First-principles data

tetragonal TiTaMoAl [P4mm], (110) surface plane, 4.6 Å thick film by rev-vdW-DF2 → computed energy band gap 0.00 eV
tetragonal Zn₂GeSiN₄ [I4̄], bismuth on the germanium site (BiGe), site fraction 1/4 by HSE → computed maximum gap around the Fermi energy 1.368 eV, computed highest occupied to lowest unoccupied eigenvalue gap 0.651 eV, net spin magnetic moment per cell 1 μB, maximum spin magnetic moment on a single atom 0.168 μB
HfAgZn, (112̄0)-cut slab, thickness: approx. 9 Å by HSE → computed energy band gap 0.00 eV
orthorhombic Zr₆Se₃S [Amm2] by PET-MAD-S 1.6 (machine-learned potential) → aggregate shear-wave velocity VS 2.574 km s⁻¹, Debye temperature from elastic constants 306.1 K
LiCoPO4 [C2/c], neutral P-on-Li antisite, 42-atom cell by HSE → computed maximum gap around the Fermi energy 2.180 eV, computed highest occupied to lowest unoccupied eigenvalue gap 2.180 eV, net spin magnetic moment per cell 18 μB, maximum spin magnetic moment on a single atom 2.712 μB; vs expt.: undoped LiCoPO4 (Pnma): optical gap 4.6 eV (powder, main absorption edge in diffuse reflectance)
orthorhombic Sc₄GaN₅ [Immm], (010) surface plane, 8.9 Å thick film by PET-OMat-S (machine-learned potential) → γ_surf 1.01 J/m2
Sr2CuSi2O7 [P-421m] by HSE (remark: doubtful) → computed maximum gap around the Fermi energy 3.704 eV
trigonal Hf₂Ni₃CuAl₂ [P3m1], neutral aluminum-on-nickel antisite defect (AlNi) (next to 3 Al, 4 Hf and 4 Ni), 32-atom host supercell, chemical potentials taken from the elemental phases by HSE (remark: doubtful: it includes the strain energy of another functional's geometry) → formation enthalpy 0.62 eV
tetragonal NaAgGa₂S₄ [I4̄], neutral sulfur-on-silver antisite defect (SAg), supercell size: 32 atoms by GGA-PBEsol → net spin magnetic moment per cell 0.999 μB, maximum spin magnetic moment on a single atom 0.348 μB
monoclinic CoAgCu [C2/m], (110) surface plane, 10.1 Å thick film by HSEsol (remark: doubtful: it includes the strain energy of another functional's geometry) → γ_surf 1.30 J/m2
monoclinic AgCdGaTeSe₂ [Cc] by PET-OMat-S (machine-learned potential) → Hill-averaged shear modulus GH 15.25 GPa, isotropic Young's modulus in the Voigt–Reuss–Hill (VRH) scheme 40.91 GPa, frequency of the highest optical mode at Γ in the computed cell 226.6 cm⁻¹, formation energy referenced to the Cc phases of AgCdGaTe₃ and AgCdGaSe₃ 12.95 meV per atom, ν_VRH 0.341, polycrystalline longitudinal sound velocity 3.401 km s⁻¹
monoclinic Al₃PAs₂ [Pm], antimony on the phosphorus site (SbP) (site 1 of 2), site fraction 1/8 by TM → computed maximum gap around the Fermi energy 1.361 eV, computed highest occupied to lowest unoccupied eigenvalue gap 1.361 eV